Simulation summary

Within DFT-PBEsol, V3Al in P4/mmm is found to have a resistivity from phonons at 300 K (in the basal plane) of 25.86 μΩ cm, a resistivity from phonons at 300 K (along c) of 64.36 μΩ cm, an electron-phonon coupling constant λ of 0.417 and an electrons' mean free path at 300 K of 3.897 nm.

Sr4HfPbO8 in P2/m was studied in DFT (LDA), where its electron effective mass equals 0.49 electron masses.

Within DFT-HSE06, MoPt2Au2 in P-3m1 (+2% uniaxial strain along [1-100]) (remark: without LO-TO splitting) is found to have a highest zone-center phonon of 242 cm⁻¹.

Within HSEsol, Sn4S5 in I4/m (+2.4% biaxial strain in the (110) plane) (remark: doubtful: the cells may differ in a second way, such as a distortion that only some of them made, so their differences needn't come from the stated change) is found to have a density of states within about 0.2 eV of the Fermi level of 0.121 states/eV per atom, an energy relative to the unstrained cell of 1.372 meV/atom and a mean in-plane stress, positive in tension of 1.019 GPa.

Within DFT (LDA), ullmannite-type IrSbSe is found to have a theoretical band gap of 1.06 eV.

LiCaBN2 in I-4m2 was studied in EV93, where its mean electronic relative permittivity equals 3.033, its long-wavelength refractive index (mean over directions) equals 1.741 and its birefringence (extraordinary less ordinary index) equals 0.202.

Within HISS, KNaPH in P3m1 is found to have a bulk modulus of 19 GPa.

Within DFT-HSE06, low cristobalite (SiO2) (+3% uniaxial strain along [001]) is found to have a volume of 15.7 Å³ per atom. In experiments on unstrained SiO2 (P41212), the volume is 14.36 Å³/atom (301 K, diffraction).

Within DFT-HSE06, Ga4AlInAs2Sb4 in C2 is found to have a volume of 27.8 Å³ per atom.

MgSc3C in Pm-3m was studied in PET-OMAD-S (machine-learned potential), where its volume equals 18.8 Å³ per atom.

Within DFT-r2SCAN, AgBO2 in C2/m is found to have a mean electronic relative permittivity of 3.523 and a long-wavelength refractive index (mean over directions) of 1.877.

CaMg5Sb4 in P-3m1 (on the lattice of CaMg5As4) was studied in mBJ, where its theoretical band gap equals 0.72 eV.

Within PET-MAD-S 1.6 (machine-learned potential), TaNb3Ti2C3 in P3m1 (remark: without LO-TO splitting) is found to have a highest zone-center phonon of 610 cm⁻¹.

Within DFT (LDA), Pb2CdO2ICl in Cm is found to have an electron effective mass of 0.42 electron masses.

BaTiNb2O8 in P-3m1 (+3% uniaxial strain along [11-20]) was studied in vdW-DF3-opt2, where its theoretical smallest direct gap equals 2.944 eV.

Within DFT-r2SCAN, 15R-SiC in R3m (-0.8% uniaxial strain along [11-20]) is found to have an energy relative to the unstrained cell of 1.046 meV/atom and a uniaxial stress, positive in tension of -4.076 GPa.

TaAu5 in C2/m was studied in DFT-r2SCAN, where its density of states within about 0.2 eV of the Fermi level equals 0.416 states/eV per atom.

WO2 in R3m was studied in r2SCAN+D3(BJ), where its theoretical band gap equals 1.16 eV.

Cs2ZrBr5I in I4mm (-0.8% biaxial strain in the (100) plane) was studied in DFT-r2SCAN, where its energy relative to the unstrained cell equals 0.339 meV/atom and its mean in-plane stress, positive in tension equals -0.179 GPa.

Within DFT-HSE06, CoCuAl2 in Fm-3m (on the lattice of IrCuAl2) is found to have a theoretical band gap of 0.00 eV.

Zr2CN in P3m1 (on the lattice of Ti2CN) was studied in r2SCAN+SOC, where its density of states within about 0.4 eV of the Fermi level equals 0.195 states/eV per atom.

BaNiO3 in P63mc was studied in PBEsol+U, where its volume equals 13.0 Å³ per atom. When it is measured, the volume is 13.20 Å³/atom (diffraction).

Ti3Pt in Pm-3n was studied in DFT-r2SCAN, where its lattice constant a equals 5.022 Å, its density equals 8.880 g/cm³, its mean distance to the nearest neighbour equals 2.585 Å, its shortest distance from Ti to its first shell of neighbours equals 2.511 Å and its longest distance from Ti to its first shell of neighbours equals 3.075 Å. Experiment gives it a = 5.032 Å (A15).

Within DFT-r2SCAN, Ga4BP5 in I-4m2 is found to have a lowest optical phonon at the zone centre (negative if imaginary) of 86.00 cm⁻¹, a mean lattice thermal conductivity at 300 K of 33.74 W/(m K), a lattice thermal conductivity across the c axis at 300 K of 37.04 W/(m K) and a mean lattice thermal conductivity at 300 K with a single isotope of each element of 35.51 W/(m K).